Compound; Space group; experiment; Theory; Elastic shear modulus [GPa]; Young modulus [GPa]
LuNiBC; P4/nmm, No. 129; -; r²SCAN+rVV10; 108; 271
GaGeO3; P-31m, No. 162; -; r²SCAN; 64; 165
α-zirconium; P6_3/mmc, No. 194; shear modulus 35.8 GPa (polycrystal), Young's modulus 96.6 GPa (sound velocities); r²SCAN; 41; 108
Na6ZnBr8; Fm-3m; -; r²SCAN+rVV10; 13; 33
Hf4Pd; I4/mmm, No. 139; -; r²SCAN; 49; 128
SiO2; I-42d; "SiO2 (amorphous): Young's modulus 69 GPa (298 K); SiO2 (amorphous, glass): shear modulus 31 GPa"; r²SCAN; 32; 68
hcp yttrium; -; shear modulus 25.6 GPa (hexagonal), Young's modulus 63.2 GPa (single crystal, Hill average of measured single-crystal constants); r²SCAN; 28; 69
TiW7; P4/mmm; -; r²SCAN; 134; 348
MnNi2; I4_1/amd, No. 141; -; r²SCAN; 85; 220
Cu2TeCl; P4mm, No. 99; -; r²SCAN+rVV10; 11; 28
Ba2CaP2; P2_1/c, No. 14; -; r²SCAN+rVV10; 15; 39
MoZnAl2; I-4m2; -; r²SCAN; 112; 269
Cu5Ag4; I4/mmm, No. 139; -; r²SCAN; 32; 88
Sc4In2O; I4/mmm; -; r²SCAN; 44; 111